Calculated properties

[DFT-PBEsol] GeTe (germanium telluride), sheet (remark: doubtful): CBM depth below vacuum = 3.59 eV
[DFT-PBEsol] InPd12Sb3 (P4/mmm), neutral indium-on-palladium antisite (site 4 of 5), 32-site supercell, all Δμ = 0 relative to the elemental phases: formation energy E_f = 0.57 eV
[MS2] NiAs-type aluminum arsenide (P63/mmc), copper substituting for aluminum, 16.7% Cu-doped: D(E) averaged from about 0.4 eV below to about 0.4 eV above EF = 0.343 states/eV per atom
[DFT-HSE06] Rb2TeCl6 (rubidium hexachlorotellurate) (I4/m), (101) facet, 17.7 Å thick layer: CBM depth below vacuum = 3.11 eV
[DFT-HSE06] PbBPO5 (lead borophosphate) (P3121), neutral oxygen vacancy (next to 1 P), 24-atom supercell: mean outward relaxation of the nearest neighbours around the defect = -0.166 Å, maximum displacement of a host atom from its unrelaxed position = 0.348 Å
[vdW-DF-cx] (110) YLa4Mg3 surface (P4/mmm), 5.4 Å thick layer: workfunction = 2.52 eV
[N12-SX] CdGeO3 (C2/c), (001) surface, 10.5 Å film: E_vac − E_VBM = 7.43 eV
[vdW-DF2] (110) Ti2CO surface (I41/amd), 4.5 Å thick layer (remark: doubtful: it includes the strain energy of another functional's geometry): surface energy γ = 2.57 J/m²
[AM05] CsRbTe3 (Cmc21), (110) surface, 20.5 Å film: calculated minimum direct energy gap = 0.724 eV
[DFT (LDA)] MgNaRbO2, (001) film, film thickness ~9 Å, plane indexed on the ordered lattice, Tl replacing the outermost Rb atoms: CBM depth below vacuum = 2.33 eV
[PET-OMat-S (machine-learned potential)] Zr4NiGe (I422) (remark: without LO-TO splitting): maximum zone-center phonon frequency (no LO-TO splitting) = 243 1/cm
[HSE06+D3(BJ)] TaTe2 (tantalum ditelluride) (P-6m2), sheet, 1L: calculated bandgap = 0.00 eV [experiment: bulk TaTe2 (C2/m): band gap = 0 eV (metallic, no gap)]
[DFT-PBEsol] Al3CuAg3 (I4mm): lowest ω_opt(Γ) (< 0 if imaginary) = 55.81 1/cm
[DFT-PBEsol] HfZr3S6 (C2/m) (remark: without LO-TO splitting): maximum zone-center phonon frequency (no LO-TO splitting) = 394 1/cm
[DFT-r2SCAN] NbTa3Li2Na2Te8 (Cm): density = 7.420 g cm⁻³, mean distance to the closest neighbouring atom = 2.862 Å, a-axis length = 31.51 Å, length of lattice vector b = 3.794 Å, length of lattice vector c = 6.570 Å, cell angle beta (conventional cell) = 102.0 °
[r2SCAN+SOC] (100) ZnNiHf2N surface (P4/nmm), 6.8 Å thick layer (remark: doubtful: it includes the strain energy of another functional's geometry): surface energy γ = 1.87 J/m²